* SrGa4O7 [C2/c]: r2SCAN (remark: without LO-TO splitting) highest Γ-point phonon frequency 829 cm^-1
* monoclinic Cd₃In₂GaP₃Se₃ [Cm]: PET-OMat-S (machine-learned potential) (remark: without LO-TO splitting) highest Γ-point phonon frequency 324 cm^-1
* monoclinic In₃AsS₃ [Cm], uniaxial strain ε = +3% along [001]: PBEsol (remark: without LO-TO splitting) highest Γ-point phonon frequency 335 cm^-1
* Lu2C3N6 [R-3c], +1.6% uniaxial strain along [1-100]: r2SCAN (remark: without LO-TO splitting) highest Γ-point phonon frequency 2272 cm^-1; vs experiment: unstrained Lu2C3N6 (R-3c): highest zone-centre phonon = 2080 cm⁻¹ (infrared)
* Mg4SnSe2Te3 [R3m], +1% biaxial strain in the (0001) plane: PBEsol (remark: without LO-TO splitting) highest Γ-point phonon frequency 281 cm^-1
* orthorhombic SnGe₂Si₂ [Imm2]: PET-MAD-S 1.6 (machine-learned potential) (remark: without LO-TO splitting) highest Γ-point phonon frequency 452 cm^-1
* tetragonal Sc₃HgGa₂ [P4/mmm]: PBEsol (remark: without LO-TO splitting) highest Γ-point phonon frequency 226 cm^-1
* AuInAg2 [P4/mmm]: HSE06 (remark: without LO-TO splitting) highest Γ-point phonon frequency 140 cm^-1
* K2HfWO6 [Fm-3m]: r2SCAN (remark: without LO-TO splitting) highest Γ-point phonon frequency 926 cm^-1
* NaLiAg2HfS4 [P-42m], +2% biaxial strain in the (001) plane, other dimensions held: r2SCAN (remark: without LO-TO splitting) highest Γ-point phonon frequency 428 cm^-1
* trigonal CaSn₂ [P3̄m1], uniaxial strain ε = +3% along [112̄0]: PET-OMat-S (machine-learned potential) (remark: without LO-TO splitting) highest Γ-point phonon frequency 149 cm^-1
* tetragonal NiAg₄Al₅ [P4/mmm]: PET-OMat-S (machine-learned potential) (remark: without LO-TO splitting) highest Γ-point phonon frequency 307 cm^-1
* GaAl4P5 [I-4], -0.8% biaxial strain in the (001) plane: PBEsol (remark: without LO-TO splitting) highest Γ-point phonon frequency 440 cm^-1
* orthorhombic AlB₂PAs₂ [Imm2], uniaxial strain ε = +1.2% along [010]: r2SCAN (remark: without LO-TO splitting) highest Γ-point phonon frequency 686 cm^-1
* tetragonal PtRuCuAl [P4₂/mmc]: PBEsol (remark: without LO-TO splitting) highest Γ-point phonon frequency 375 cm^-1
* stannite-type Cu₂ZnGeSe₄, uniaxial strain ε = -2.4% along [100]: PBEsol (remark: without LO-TO splitting) highest Γ-point phonon frequency 263 cm^-1
* tetragonal LaTeBr [P4/nmm], cell parameters taken from LaTeCl: PET-OMAD-S (machine-learned potential) (remark: without LO-TO splitting) highest Γ-point phonon frequency 176 cm^-1
* SrBi2Al2O7 [R32]: PBEsol (remark: without LO-TO splitting) highest Γ-point phonon frequency 909 cm^-1
* tetragonal CuTi₂As₃ [P4̄m2], cell parameters taken from CuHf₂As₃: r2SCAN (remark: without LO-TO splitting) highest Γ-point phonon frequency 234 cm^-1
* Hf2SSeTe2 [P3m1]: rVV10 (remark: without LO-TO splitting) highest Γ-point phonon frequency 282 cm^-1
* orthorhombic Hf₂AgNi [Amm2]: PBEsol (remark: without LO-TO splitting) highest Γ-point phonon frequency 199 cm^-1
* cubic TiMo₂Cu [F4̄3m]: PBEsol (remark: without LO-TO splitting) highest Γ-point phonon frequency 242 cm^-1
* hexagonal LaTeCl [P6₃mc]: rev-vdW-DF2 (remark: without LO-TO splitting) highest Γ-point phonon frequency 186 cm^-1
* hexagonal Ba₂LiAuAs₂ [P6̄m2], ε_biax = +1% in the (101̄0) plane: PBEsol (remark: without LO-TO splitting) highest Γ-point phonon frequency 352 cm^-1